DFT results

δ′-NbN [P63/mmc], +1% uniaxial strain along [0001]
functional: PBE
volume per atom: 10.8 A^3/atom
expt.: unstrained NbN (P63/mmc): volume 10.55 Å³/atom (diffraction)

trigonal GaScCu2O4 [P-3m1]
functional: PBE
volume per atom: 12.3 A^3/atom

AuIn [R-3m]
functional: PBE
remark: doubtful: it relaxed to a cell whose proportions differ from the given one's by over 8%
volume per atom: 22.2 A^3/atom

orthorhombic InAl2N3 [Immm]
functional: PET-MAD-S 1.6 (machine-learned potential)
volume per atom: 9.8 A^3/atom

tetragonal ordered Hf0.5Zr0.5SiO4 [I-4m2], at 3 GPa
functional: MACE-MPA-0 (machine-learned potential)
volume per atom: 11.0 A^3/atom

tetragonal ordered Hf0.5Zr0.5O2 [P-4m2]
functional: PBE+U
volume per atom: 11.5 A^3/atom

tetragonal AuCoZr4 [I422]
functional: PET-MAD-S 1.6 (machine-learned potential)
volume per atom: 19.8 A^3/atom

monoclinic ordered Sc0.5In0.125Al0.375N [C2/m], +0.5% uniaxial strain along [100]
functional: PET-OMat-S (machine-learned potential)
volume per atom: 10.6 A^3/atom

cubic GaLaO3 [Pm-3m]
functional: PBE
volume per atom: 12.0 A^3/atom
expt.: GaLaO3 (Pnma): volume 11.74 Å³/atom (diffraction)

zinc-blende AlAs [F-43m], -0.75% biaxial strain in the (001) plane
functional: PBE
volume per atom: 23.4 A^3/atom
expt.: unstrained AlAs (F-43m): volume 22.67 Å³/atom (diffraction)

orthorhombic ZnAgF3 [Pnma]
functional: SevenNet-0 (machine-learned potential)
volume per atom: 13.3 A^3/atom
expt.: ZnAgF3 (Pm-3m): volume 11.77 Å³/atom (diffraction)

cubic Na3SbS4, at 2 GPa
functional: PET-MAD-S 1.6 (machine-learned potential)
volume per atom: 21.4 A^3/atom
expt.: Na3SbS4 (P-421c) at ambient pressure: volume 23.39 Å³/atom (diffraction)